Sc2Ge2Se5, sheet, +2% biaxial strain in its plane by DFT (LDA) => electron effective mass 0.16 m_e
ordered In0.5Ga0.5As (P-4m2, no. 115), lattice fixed to that of InGaSb2 by DFT (LDA) => lowest optical phonon at the zone centre (negative if imaginary) 66.60 cm⁻¹
Sr2TiSnO6 (I4/m, no. 87) by DFT-PBEsol => volume 12.5 Å³/atom
Pb2HfTiO6 (P4mm, no. 99), +1.5% biaxial strain in (100), no Poisson relaxation by DFT-PBE => hole mass (harmonic mean over directions) 0.596 m_e, energy relative to the unstrained cell 3.900 meV/atom, mean in-plane stress, positive in tension 3.248 GPa
Co5Pt3Ni2 (P4/mmm, no. 123) by DFT-PBEsol => calculated band gap 0.00 eV
CdZnTe2 (Pmn21), +2% biaxial strain in the (001) plane by bond-order (force field) => energy relative to the unstrained cell 6.517 meV/atom, mean in-plane stress, positive in tension 1.666 GPa
half-Heusler MgNiBi by CHGNet 0.3.0 (machine-learned potential) => volume 20.5 Å³/atom
In3Al3PAs5 (Cm) by PET-MAD-S 1.6 (machine-learned potential) => lowest optical phonon at the zone centre (negative if imaginary) 48.19 cm⁻¹
calcium bromide (P-3m1, no. 164) by PBE+D3(BJ) => energy relative to the Pnnm structure -12.26 meV/atom
ordered Si0.25Ge0.75 (P-4m2, no. 115) by r2SCAN+D3(BJ) => calculated smallest direct gap 0.886 eV
half-Heusler MnPtSn, ε_biax = +2% in the (111) plane by WC => density of states within about 0.2 eV of the Fermi level 0.621 states/eV per atom, mean Fermi velocity 5.075 10⁵ m/s, spin polarisation near the Fermi level -20.73 %, largest spin moment on one atom 3.572 μB, energy relative to the unstrained cell 6.572 meV/atom, mean in-plane stress, positive in tension 2.790 GPa [expt.: unstrained MnPtSn (cubic half-Heusler, F-43m): ordered moment 3.52 μB (for Mn, 2 K, powder neutron diffraction)]
ordered SnS0.5Se0.5 (R-3m, no. 166) by DFT-PBE => volume 26.4 Å³/atom